Simulation summary

Crystal; Space group; System; Functional; Remark; Result; lab value
monoclinic Ba8Te4PS15; #8; -; BEEF-vdW; -; largest spin moment on one atom 0.238 μB; -
cubic CaSnF6 (calcium tin fluoride); #225; -; MS2; -; calculated band gap 6.16 eV; -
Rb3As2; C2/c; Ba substituting for Rb (10-fold site), 1 in 18; mBEEF; -; density of states within about 0.4 eV of the Fermi level 0.818 states/eV per atom; -
cubic KAu (potassium auride); #221; -; MS2; -; volume 30.3 Å³ per atom; -
cubic Hf6PtSn intermetallic; #200; Ir_{Pt} center, 1 in 4; HSE06 hybrid DFT; -; substitution energy 0.52 eV; -
orthorhombic Pb3CdSeTe3; #47; neutral V_{Pb} center (site 2 of 2), 32-atom cell, from the pure elements; mBEEF; doubtful: it includes the strain energy of another functional's geometry; formation energy 1.96 eV; -
triclinic FePdNi3 intermetallic; #2; -; DFT (PBEsol); -; "longitudinal speed of sound in a polycrystal 5.860 km/s; transverse speed of sound in a polycrystal 3.043 km/s; elastic Debye temperature 449.1 K"; -
NbTeSeI2; C2/m; -; r²SCAN+D3(BJ); -; hole mass (harmonic mean over directions) 1.212 m_e; -
Ga2AlN3; C2221; neutral Ga-on-Al antisite, 48-atom cell; HSE06 hybrid DFT; -; "calculated widest gap near the Fermi level 3.732 eV; calculated gap between filled and empty levels 3.732 eV"; Ga2AlN3 (alloy, P63mc): band gap = 4.09 eV (film, photoluminescence peak)
monoclinic In3PAs2; #8; -; HSE06 hybrid DFT; -; "calculated widest gap near the Fermi level 0.697 eV; calculated gap between filled and empty levels 0.697 eV"; In3PAs2 (alloy, F-43m): band gap = 0.7 eV (0 K, transmission edge and photoluminescence)
cubic TiV2Mo intermetallic; #225; (110) surface, 6.5 Å film; HSE06 hybrid DFT; -; work function 4.66 eV; -
tetragonal Ta2TiO6 (tantalum titanium oxide); #136; neutral V_{Ta} center, 36-atom cell; r²SCAN+rVV10; -; "density of states within about 0.4 eV of the Fermi level 0.216 states/eV per atom; spin polarisation near the Fermi level 46.45 %; net spin moment of the cell 2.971 μB; largest spin moment on one atom 0.679 μB"; -
orthorhombic Cs3RbBr4F4; #38; -; RS-DDH; -; calculated band gap 5.62 eV; -
hexagonal TaCrGaC (tantalum chromium gallium carbide); #187; neutral Ga_{Cr} center, 32-atom cell; HSE06 hybrid DFT; doubtful; net spin moment of the cell 15.12 μB; -
GeSi6C; Amm2; P substituting for Si (next to 1 C), 1 in 24; DFT-LDA; -; density of states within about 0.4 eV of the Fermi level 0.138 states/eV per atom; -
Sc2VAsO8; I-4m2; -; r2SCAN meta-GGA; doubtful: two programs disagree under PBEsol; hole mass (harmonic mean over directions) 3.555 m_e; -
cubic PtPS; #198; (001) surface, 5.8 Å film; DFT (PBEsol); -; density of states within about 0.2 eV of the Fermi level 0.380 states/eV per atom; -
orthorhombic USi (uranium monosilicide); #62; (010) surface, 5.2 Å film; PBEsol+SOC; -; net magnetic moment 0.68 μB per atom; -
rhombohedral lead zirconate; #161; -; r2SCAN meta-GGA; doubtful: two programs disagree under PBEsol; bulk modulus 93 GPa; PbZrO3 (orthorhombic perovskite, Pbam): bulk modulus = 154 GPa
monoclinic VCo4Ni intermetallic; #12; -; r2SCAN meta-GGA; doubtful; volume 11.0 Å³ per atom; -
hexagonal Ba3SnN (barium tin nitride); #194; neutral V_{N} center, 30-atom cell, from the pure elements; r2SCAN meta-GGA; -; formation energy 0.26 eV; -
hexagonal KCuTe (potassium copper telluride); #187; (11-20) surface, 11.0 Å film; DFT (PBEsol); -; ionization potential 3.92 eV; -
Ag3Cu7; P4mm; -; MEAM (force field); -; volume 13.3 Å³ per atom; -
orthorhombic ZrGe2Si3N8; #44; neutral V_{Ge} center, 28-atom cell; DFT (PBEsol); doubtful: the moment doesn't fit the electron count, so bands are partly filled on this k-mesh; "net spin moment of the cell 0.878 μB; largest spin moment on one atom 0.218 μB"; -
rhombohedral Ti4Rh3 intermetallic; #148; -; HSE12s; -; density of states within about 0.4 eV of the Fermi level 0.771 states/eV per atom; -
In4S2Se3Te; -; neutral Te-on-S antisite (site 1 of 2) in a sheet, 20-atom cell, from the pure elements; r2SCAN meta-GGA; -; formation energy 0.81 eV; -
hexagonal Sn2GeSi; #186; Bi_{Sn} center (next to 1 Ge and 3 Sn), 1 in 16; r²SCAN+SOC; -; density of states within about 0.4 eV of the Fermi level 0.246 states/eV per atom; -
trigonal LiRhS2 (lithium rhodium sulfide); #164; (10-10) surface, 12.4 Å film; TASK; -; electron affinity 4.77 eV; -
orthorhombic YRhGa intermetallic; #62; -; r²SCAN+SOC; -; density of states within about 0.4 eV of the Fermi level 0.575 states/eV per atom; -
tetragonal TaMo5Mn2Ru4 intermetallic; #107; -; r2SCAN meta-GGA; -; volume 14.3 Å³ per atom; -
hexagonal IrAl3 intermetallic; #194; (0001) surface, 7.7 Å film; DFT-LDA; -; density of states within about 0.2 eV of the Fermi level 0.650 states/eV per atom; -
orthorhombic LaPdGa2Si (lanthanum palladium gallium silicide); #44; (100) surface, 8.4 Å film; r2SCAN meta-GGA; -; "mean distance to the nearest neighbour 2.630 Å; distance between the film's outermost nuclei 6.731 Å; shortest distance between two atoms 2.442 Å"; -